First-principles data

Crystal; Symmetry; Functional; Volume [Å^3/atom]; lab value
Ti2TaVN6; No. 99; r2SCAN meta-GGA; 14; -
AlTe (aluminium monotelluride); No. 160; r2SCAN meta-GGA; 33; -
YZrCo4; No. 216; GGA-PBEsol; 14; -
CoPd3S; No. 167; GGA-PBEsol; 13; -
CuF2 (cupric fluoride); No. 141; r2SCAN meta-GGA; 12; CuF2 (P21/c): volume = 11.45 Å³/atom (diffraction)
FeRuO4; No. 109; r2SCAN+U; 11; -
NiPdP; No. 189; r2SCAN meta-GGA; 12; -
PbFe4PoO9; No. 26; r2SCAN meta-GGA; 14; -
HfFeZn2; No. 166; r2SCAN meta-GGA; 15; -
NaSrNbVO6; I4122; r2SCAN meta-GGA; 12; -
CoMnN2; No. 122; r2SCAN meta-GGA; 10; -
AlHfBO5; No. 129; r2SCAN meta-GGA; 12; -
Bi2Sb; No. 166; r2SCAN+rVV10; 35; -
LuMgTiH7; No. 20; r2SCAN+rVV10; 8; -
Ca2RhSi; No. 11; r2SCAN meta-GGA; 25; -
TaFe2As3; No. 194; r2SCAN+rVV10; 16; -